In the lab, Lu (P63/mmc) shows a = 3.503 Å and a density of 9.84 g/cm³ (hexagonal, 298 K). When hexagonal close-packed Lu is calculated with DFT (PBEsol), the lattice parameter a is 3.446 Å, the unit-cell parameter c is 5.353 Å, the density ρ is 10.56 g/cm^3, the average nearest-neighbor distance ⟨dNN⟩ is 3.335 Å, the distance from lutetium to the closest atom in its first coordination shell is 3.335 Å and the longest center-to-vertex distance in the Lu coordination polyhedron is 3.446 Å.
We ran DFT (PBEsol) on ZnSiN₂ in P3m1 and found that its lattice parameter a is 3.041 Å, its unit-cell parameter c is 5.206 Å, its density ρ is 4.839 g/cm^3, its average nearest-neighbor distance ⟨dNN⟩ is 1.779 Å, its distance from zinc to the closest atom in its first coordination shell is 1.937 Å and its longest center-to-vertex distance in the Zn coordination polyhedron is 2.080 Å.
Measurements on La2O3 (P-3m1) at ambient pressure find a density of 6.51 g/cm³ (theoretical full density). Measurements on La2O3 (hexagonal, P-3m1) at ambient pressure find a = 3.937, c = 6.13 Å. When hexagonal La2O3 in P-3m1 (at 2.5 GPa) is calculated with DFT (PBEsol), the lattice parameter a is 3.891 Å, the unit-cell parameter c is 5.955 Å, the density ρ is 6.929 g/cm^3, the average nearest-neighbor distance ⟨dNN⟩ is 2.406 Å, the distance from lanthanum to the closest atom in its first coordination shell is 2.339 Å and the longest center-to-vertex distance in the La coordination polyhedron is 2.674 Å.
Experimentally, KCl (Fm-3m) has a = 6.293 Å (sylvite) and a density of 1.98 g/cm³ (specific gravity). When rock-salt KCl in Fm-3m is calculated with DFT (PBEsol), the lattice parameter a is 6.224 Å, the density ρ is 2.054 g/cm^3, the average nearest-neighbor distance ⟨dNN⟩ is 3.112 Å and the average distance from Cl to its 6 nearest neighbors is 3.112 Å.
As measured, BaS (Fm-3m) has a = 6.386 Å (powder, XRD) and a density of 4.3 g/cm³ (cubic, 293 K). When rock-salt BaS in Fm3̄m is calculated with DFT (PBEsol), the lattice parameter a is 6.343 Å, the density ρ is 4.409 g/cm^3, the average nearest-neighbor distance ⟨dNN⟩ is 3.171 Å and the average distance from S to its 6 nearest neighbors is 3.171 Å.
When B₃N₂As in I4̄m2 ((001) plane strained biaxially by +1.6%) is calculated with DFT (PBEsol), the lattice parameter a is 2.876 Å, the unit-cell parameter c is 12.03 Å, the density ρ is 4.519 g/cm^3, the average nearest-neighbor distance ⟨dNN⟩ is 1.714 Å, the distance from arsenic to the closest atom in its first coordination shell is 1.958 Å and the longest center-to-vertex distance in the As coordination polyhedron is 1.958 Å.
Experimentally, Ga (A11, Cmce) has a = 4.52 Å (293 K, on the paper's own axes). When Ga in Cmce (+0.5% [100] uniaxial strain) is calculated with DFT (PBEsol) (remark: doubtful: the k-mesh, or the interpolation on it, may be too coarse), the lattice parameter a is 4.550 Å, the b-axis length is 7.573 Å and the unit-cell parameter c is 4.442 Å.
When AlInScN₃ in P3m1 (+3% [0001] uniaxial strain) is calculated with DFT (PBEsol), the lattice parameter a is 3.104 Å, the unit-cell parameter c is 7.829 Å, the density ρ is 5.816 g/cm^3, the average nearest-neighbor distance ⟨dNN⟩ is 2.182 Å, the distance from indium to the closest atom in its first coordination shell is 2.289 Å and the longest center-to-vertex distance in the In coordination polyhedron is 2.325 Å.
We ran DFT (PBEsol) on GeSiC₂ in R3m ((0001) plane strained biaxially by +2%) and found that its lattice parameter a is 3.210 Å, its unit-cell parameter c is 16.09 Å, its density ρ is 4.327 g/cm^3, its average nearest-neighbor distance ⟨dNN⟩ is 1.781 Å, its distance from silicon to the closest atom in its first coordination shell is 1.960 Å and its longest center-to-vertex distance in the Si coordination polyhedron is 1.960 Å.
Measurements on unstrained Be (hcp, P63/mmc) find a = 2.285, c = 3.581 Å (291 K). Measurements on unstrained Be (α, P63/mmc) find a density of 1.85 g/cm³. We ran DFT (PBEsol) on Be in P6₃/mmc (+1.2% [0001] uniaxial strain) and found that its lattice parameter a is 2.253 Å, its unit-cell parameter c is 3.607 Å, its density ρ is 1.888 g/cm^3, its average nearest-neighbor distance ⟨dNN⟩ is 2.224 Å, its distance from beryllium to the closest atom in its first coordination shell is 2.224 Å and its longest center-to-vertex distance in the Be coordination polyhedron is 2.253 Å.
As measured, Sn (A5, I41/amd) at ambient pressure has a density of 7.3 g/cm³ (298 K). As measured, Sn (beta, tetragonal, I41/amd) at ambient pressure has a = 5.831, c = 3.182 Å. When beta-Sn (P = 4 GPa) is calculated with DFT (PBEsol), the lattice parameter a is 5.711 Å, the unit-cell parameter c is 3.099 Å, the density ρ is 7.801 g/cm^3, the average nearest-neighbor distance ⟨dNN⟩ is 2.959 Å, the distance from tin to the closest atom in its first coordination shell is 2.959 Å and the longest center-to-vertex distance in the Sn coordination polyhedron is 3.099 Å.
In experiments on unstrained GeO2 (argutite (tetragonal), P42/mnm), a = 4.395, c = 2.852 Å. In experiments on unstrained GeO2 (tetragonal, P42/mnm), the density is 6.24 g/cm³. When rutile GeO₂ ((001) plane strained biaxially by +3%) is calculated with DFT (PBEsol), the lattice parameter a is 4.554 Å, the unit-cell parameter c is 2.836 Å, the density ρ is 5.908 g/cm^3, the average nearest-neighbor distance ⟨dNN⟩ is 1.877 Å, the distance from germanium to the closest atom in its first coordination shell is 1.877 Å and the longest center-to-vertex distance in the Ge coordination polyhedron is 1.991 Å.
Measurements on CoNaO2 (O3-type layered, R-3m) at ambient pressure find a = 2.886, c = 15.587 Å (300 K, hexagonal setting, synchrotron powder XRD). When O3-CoNaO₂ in R3̄m (P = 10 GPa) is calculated with DFT (PBEsol), the lattice parameter a is 2.846 Å, the unit-cell parameter c is 14.96 Å, the density ρ is 5.406 g/cm^3, the average nearest-neighbor distance ⟨dNN⟩ is 1.989 Å, the distance from cobalt to the closest atom in its first coordination shell is 1.903 Å and the longest center-to-vertex distance in the Co coordination polyhedron is 1.903 Å.
In the lab, TaKO3 (cubic perovskite, Pm-3m) at ambient pressure shows a = 3.989 Å. In the lab, TaKO3 (cubic, Pm-3m) at ambient pressure shows a density of 7.015 g/cm³ (single crystal). When perovskite TaKO₃ (P = 5 GPa) is calculated with DFT (PBEsol), the lattice parameter a is 3.959 Å, the density ρ is 7.171 g/cm^3, the average nearest-neighbor distance ⟨dNN⟩ is 2.144 Å, the distance from tantalum to the closest atom in its first coordination shell is 1.980 Å, the longest center-to-vertex distance in the Ta coordination polyhedron is 1.980 Å and the relative volume change is -2.299 %.
Measurements on CaS (Fm-3m) find a = 5.67 Å (rocksalt, 298 K) and a density of 2.58 g/cm³ (oldhamite, specific gravity). When rock-salt CaS in Fm3̄m is calculated with DFT (PBEsol), the lattice parameter a is 5.639 Å, the density ρ is 2.673 g/cm^3, the average nearest-neighbor distance ⟨dNN⟩ is 2.819 Å and the average distance from Ca to its 6 nearest neighbors is 2.819 Å.
Experimentally, RuTi (B2, Pm-3m) at ambient pressure has a = 3.07 Å. When B2 RuTi (P = 1.5 GPa) is calculated with DFT (PBEsol), the lattice parameter a is 3.040 Å, the density ρ is 8.805 g/cm^3, the average nearest-neighbor distance ⟨dNN⟩ is 2.633 Å, the distance from titanium to the closest atom in its first coordination shell is 2.633 Å, the longest center-to-vertex distance in the Ti coordination polyhedron is 2.633 Å and the relative volume change is -0.631 %.